DFT results

formula  symmetry  case  functional  remark  result  experimental value
Se3As2S11  P-1  +1.6% uniaxial strain along [001]  PBE+D3  -  orientationally averaged effective hole mass (harmonic average) 1.394 m_e  -
γ-TiAl  P4/mmm  -  r²SCAN  -  atomic volume 16.1 A^3/atom  -
Fe3PdCo3  R3, rhombohedral  -  PET-OMat-S (machine-learned potential)  -  formation energy per atom 0.05 eV per atom  -
GeSi2  P-3m1  +3.6% biaxial strain in the (0001) plane  PW91  without LO-TO splitting  maximum zone-center phonon frequency (no LO-TO splitting) 474 cm-1  -
alpha-GeTe  R3m  +1.6% biaxial strain in the (11-20) plane  PBEsol  -  theoretical band gap 0.28 eV  unstrained GeTe (R3m): optical gap 0.5 eV
TaW2HfSi4  Pm, monoclinic  -  r²SCAN  -  near-Fermi-level density of states (DOS, window half-width ≈ 0.4 eV) 0.433 states/eV per atom  -
Cr3Hf2N5  I4/mmm, tetragonal  -  PBEsol  not the ground state  atomic volume 10.0 A^3/atom  -
chalcopyrite copper gallium ditelluride  -  -  PBE  -  ρ 5.698 g/cm^3; mean nearest-neighbour (NN) spacing 2.618 angstrom; lattice parameter along the a axis 6.100 angstrom; cell length c 12.17 angstrom; average of the 4 shortest interatomic distances from the Te site 2.640 angstrom  density 5.99 g/cm³ (chalcopyrite), a = 6.013, c = 11.93 Å (chalcopyrite, 298 K)
MnY2BaO5  Immm, orthorhombic  -0.8% [100] uniaxial strain  PET-OMat-S (machine-learned potential)  -  elastic strain energy 0.574 meV atom⁻¹; σ (uniaxial, tension positive) -1.503 GPa  -
NbFePb2O6  Pmm2, orthorhombic  magnetic moments reversed on every other (010) plane  B3LYP  -  maximum spin magnetic moment on a single atom 4.102 μ_B  PbFe0.5Nb0.5O3 (alloy, rhombohedral perovskite, R3): ordered moment 2.55 μB (polycrystal, for Fe, 4.2 K, neutron diffraction)
ordered Ta0.75Nb0.25Co2  R3m, rhombohedral  biaxially strained by +3% in the (0001) plane  PET-OMat-S (machine-learned potential)  -  elastic strain energy 27.81 meV atom⁻¹; average in-plane stress (tensile positive) 11.25 GPa  -
ordered AlP0.5Sb0.5  P-4m2, tetragonal  +1.2% shear, axes [110] and [001]  PBEsol  without LO-TO splitting  maximum zone-center phonon frequency (no LO-TO splitting) 383 cm-1  -
Ga5AlN6  Cm  +1.5% biaxial strain in the (100) plane  PBEsol+D3(BJ)  -  orientationally averaged effective hole mass (harmonic average) 0.439 m_e  -
Ag7InO4  P2/m, monoclinic  -  PBE  -  formation energy per atom -0.18 eV per atom  -
tetragonal LaOBiS2  -  +0.75% [110] uniaxial strain  PBE+rVV10L  -  theoretical band gap 0.84 eV  unstrained LaOBiS2 (tetragonal layered, CeOBiS2 type, P4/nmm): band gap 1.0 eV (powder, diffuse reflectance)
RbP2BiSe6  P21, monoclinic  -  PBE+D4  -  atomic volume 27.8 A^3/atom  -